Calculated properties

Measurements on TaNi3 (I4/mmm) find a volume of 12.26 Å³/atom (diffraction). At the GGA-PBEsol level, D022 TaNi₃ (I4/mmm, no. 139) shows a V/N of 11.9 Å^3/atom. According to r²SCAN, NiAu₂AgSn₄ (P2/m, no. 10) has a density of electronic states g(E) within roughly 0.2 eV on either side of the Fermi level of 0.337 states/eV per atom. At the GGA-PBE level, YIn2GaN4 (Cm) shows a calculated density of 5.939 g/cm³, an average nearest-neighbor distance of 2.088 Å, an a-axis lattice constant of 12.90 Å, a cell parameter along the b axis of 3.568 Å, a lattice parameter c of 6.125 Å and an angle β between the conventional lattice vectors a and c of 118.2 degrees. According to DFT-LDA, LiFeNbO4 (Imma) (-2.4% uniaxial strain along [100]) has a longest Li bond length in the first coordination shell of 1.974 Å and a mean transverse strain ε_trans of 0.737 %. According to GGA-PBEsol, Ga-I (uniaxial ε_[010] = +2.4%, ε⊥ = 0) has an average nearest-neighbor distance of 2.530 Å, a minimum first-shell distance around Ga of 2.530 Å and a longest Ga bond length in the first coordination shell of 2.787 Å. According to GGA-PBEsol, MoCo₂ (Fd3̄m, no. 227) (-2.4% equibiaxial strain in (001)) has a magnetic moment of 0.32 μ_B/atom. At the GW (G0W0@PBE) level, Al₂CS (P3m1, no. 156) (-2.4% equibiaxial strain in (112̄0)) shows a computed minimum direct band gap of 3.274 eV. At the DFT-LDA level, ZrNi (Pnma, no. 62) shows a density of electronic states g(E) within roughly 0.2 eV on either side of the Fermi level of 0.721 states/eV per atom. At the SCAN level, a two-dimensional crystal of SnTiO₃ (at the lattice parameters of SnHfO₃) shows an ionization energy of 5.51 eV. At the r²SCAN level, a two-dimensional crystal of SnMoTe₄ shows a density of electronic states g(E) within roughly 0.2 eV on either side of the Fermi level of 0.483 states/eV per atom. At the vdW-DF-cx level, Cd2PbP2 (P-4m2) shows a V/N of 22.9 Å^3/atom. At the DFT-LDA level, PtSe₂ (P6₃/mmc, no. 194) shows a formation energy per atom of -0.02 eV/atom. At the PET-OMAD-S+D3(BJ) (machine-learned potential) level, ZrGe₂N₄ (R3m, no. 160) (uniaxial [0001] strain of -1.5%) shows a V/N of 11.0 Å^3/atom. According to r²SCAN, CuAu-ordered Al₀.₅Ga₀.₅As ((110) biaxial strain, ε∥ = +3%, ε⊥ = 0) has a total energy per atom referenced to zero strain of 20.31 meV atom⁻¹ and an average in-plane stress (tensile positive) of 4.453 GPa. According to GGA-PBEsol, VTa₂NbS₈ (Pmmm, no. 47) (-3% equibiaxial strain in (001)) (remark: doubtful) has a total energy per atom referenced to zero strain of 34.13 meV atom⁻¹. At the PET-MAD-S 1.6 (machine-learned potential) level, alpha-GeTe (R3m, no. 160) shows a lowest Γ-point phonon frequency excluding acoustic modes (imaginary reported as negative) of 111.9 1/cm.